DFT results

formula & space group & case & functional & remark & result & experiment \\
\hline
La2Fe2CoPtB4 & C222, No. 21 & - & r²SCAN & - & atomic volume 14.1 Å³ per atom & - \\
Ir3Pt2Ni & C2/m & - & WC & - & electronic DOS in a window of about ±0.2 eV centered on the Fermi energy 1.359 states/eV per atom & - \\
RbCuF6 & R-3, No. 148 & - & DFT-LDA & - & second-order elastic constant C11 58.94 GPa; second-order elastic constant C12 42.42 GPa; second-order elastic constant C13 18.73 GPa; second-order elastic constant C33 90.16 GPa; second-order elastic constant C44 -5.49 GPa & - \\
MgGaSiN3 & Cc & - & MACE-MPA-0 (machine-learned potential) & - & lowest Γ-point phonon frequency excluding acoustic modes (imaginary reported as negative) 170.7 cm^-1 & - \\
Y2AuPd3 & P4mm & +0.5% uniaxial strain along [100] & HISS & - & computed energy gap 0.00 eV & - \\
FeO & I4/mmm & - & DFT-LDA & not the ground state & electronic DOS in a window of about ±0.4 eV centered on the Fermi energy 1.295 states/eV per atom; maximum site-projected spin moment 3.292 μB & FeO (Fm-3m): ordered moment = 4.03 μB (for Fe, for the composition Fe₀.₉₉O, at 8 K, by neutron diffraction, on a powder) \\
V11Co & Immm, No. 71 & uniaxially strained by +1.2% along [001] & GGA-PBEsol & - & atomic volume 12.6 Å³ per atom & - \\
AuCoO2 & P63/mmc, No. 194 & uniaxially strained by -2.25% along [0001] & HSE & - & computed energy gap 1.36 eV & - \\
Sn3Ge3Cl16 & P1, No. 1 & - & DFT-LDA & - & directionally averaged hole effective mass (harmonic mean) 1.485 m_e & - \\
SrO6Br2 & C2/c, No. 15 & - & TPSS & - & directionally averaged hole effective mass (harmonic mean) 2.356 m_e & - \\
TlRuCrO6 & P312 & - & SevenNet-0 (machine-learned potential) & - & lowest Γ-point phonon frequency excluding acoustic modes (imaginary reported as negative) 57.68 cm^-1 & - \\
NbMoSn2S8 & C2/m, No. 12 & - & GGA-PBEsol & - & atomic volume 22.0 Å³ per atom & - \\
fcc rhodium & - & +1% biaxial strain parallel to (110) & SevenNet-0 (machine-learned potential) & - & E_strained − E_unstrained 2.881 meV per atom; ⟨σ∥⟩ (tension positive) 3.221 GPa & - \\
Ba2V2O5 & P4/mmm & - & SCAN & doubtful: it includes the strain energy of another functional's geometry & ΔEf -2.76 eV atom⁻¹ & - \\
ZrTaTi2Si4 & Pmmm, No. 47 & - & optB88-vdW & doubtful: it includes the strain energy of another functional's geometry & ΔEf -0.35 eV atom⁻¹ & - \\
Ti4Rh4Sb3As & P-43m, No. 215 & - & LAK & - & ΔEf -0.87 eV atom⁻¹ & - \\
Rb2BaSn2Se4 & C2/m & - & SG4 & doubtful & directionally averaged hole effective mass (harmonic mean) 0.599 m_e & - \\
zircon gadolinium vanadate & - & - & PBEsol+U+SOC & - & maximum site-projected spin moment 6.807 μB; maximum absolute site-resolved orbital moment m_orb 0.008 μB & - \\
Ti2TaSiGe5 & C2 & - & optB88-vdW & doubtful: it includes the strain energy of another functional's geometry & ΔEf -0.31 eV atom⁻¹ & - \\
C10H8Br2F2N2Ni & P-1, No. 2 & P = 0.5 GPa & HSE & - & computed lowest direct bandgap 3.648 eV & - \\
LaIrCoO6 & P312, No. 149 & P = 2 GPa & HSE & - & maximum site-projected spin moment 1.531 μB & - \\
TaMnPtRh & I-4m2, No. 119 & - & DFT-LDA & - & computed energy gap 0.00 eV & - \\
SnO2 & Fd-3m & -2.4% uniaxial strain along [110] & HSE & - & volumetric mass density 5.695 g/cm³; avg. NN distance rNN 2.081 Å; minimum distance from O to its nearest neighbors 2.074 Å; longest O–neighbour distance in the first coordination sphere 2.097 Å; average transverse strain 0.554 % & unstrained SnO2 (cassiterite, P42/mnm): density = 6.99 g/cm³ (gem-quality mineral) \\
MnCuZn6 & P4/mmm, No. 123 & biaxially strained by +3% in the (001) plane, cell otherwise fixed & GGA-PBEsol & doubtful & E_strained − E_unstrained 15.66 meV per atom & - \\